crystal	space group	system	method	computed band gap [eV]	experiment
MoPt5Cu4	P4/mmm	(101) facet, 10.9-Å-thick slab	hybrid DFT (HSE06)	0.0	-
ZrNi3Ge2	P6_3/mmc	(10-10) facet, 3.4-Å-thick slab	DFT (r2SCAN)	0.0	-
SrCu3	P6_3/mmc	(10-10) facet, 10.8-Å-thick slab	hybrid DFT (HSE06)	0.0	-
MgBeSnPbAs4	I-4	-	WC	0.2	-
PrScPt2Ge2	C2/m	-	SOGGA11	0.0	-
Sc3CoIn3Ge2	P-62m	(10-10) facet, 6.1-Å-thick slab	DFT (r2SCAN)	0.0	-
Ti2Ru3BiSb	Cm	-	DFT (r2SCAN)	0.5	-
LaScCu2Ni2	P-3m1	-	hybrid DFT (HSE06)	0.0	-
Ba2SrV2O8	R-3m	-	LAK	4.4	-
LaBS3	P2_1/m	(100) facet, 20.1-Å-thick slab	hybrid DFT (HSE06)	2.5	bulk LaBS3 (Pna21): band gap = 3.18 eV
Zr3SiN	Cmcm	(100) facet, 3.4-Å-thick slab	MGGAC	0.0	-
Hf3Zr3GaSb2	P-62m	(10-10) facet, 6.5-Å-thick slab	hybrid DFT (HSE06)	0.0	-